Computed values

zinc-blende gallium monophosphide(110) slab, 11.7 Å thin film
functional: PBE
E_vac − E_CBM: 4.12 eV
measured: electron affinity = 3.74 eV ((110) face, photoemission ionisation energy less the band gap)

magnesium metasilicate(100) slab (#12), 5.2 Å thin film
functional: PBE+D3(BJ)
E_vac − E_CBM: 3.56 eV

InGa2Sb3 (Imm2), (100) surface, 8.8 Å film
functional: HSE06
E_vac − E_CBM: 3.66 eV

InSb (Pa-3), (001) surface, 11.9 Å film
functional: PBE
E_vac − E_CBM: 4.17 eV
measured: InSb (phase not stated): electron affinity = 4.59 eV (77 K)

Mg2ZnO3 (P-3m1), (10-10) surface, 10.4 Å film
functional: r²SCAN+D4
E_vac − E_CBM: 3.67 eV

wurtzite aluminium antimonide(11-20) slab (#186), 13.1 Å thin film
functional: HSE06@PBE
E_vac − E_CBM: 3.62 eV
measured: AlSb (zincblende, F-43m): electron affinity = 3.64 eV (300 K)

tetragonal GeS2 (I-42d), (110) surface, 9.8 Å film
functional: PBE
E_vac − E_CBM: 4.60 eV

wurtzite magnesium telluride(10-10) slab, 7.9 Å thin film
functional: PBEsol
E_vac − E_CBM: 3.42 eV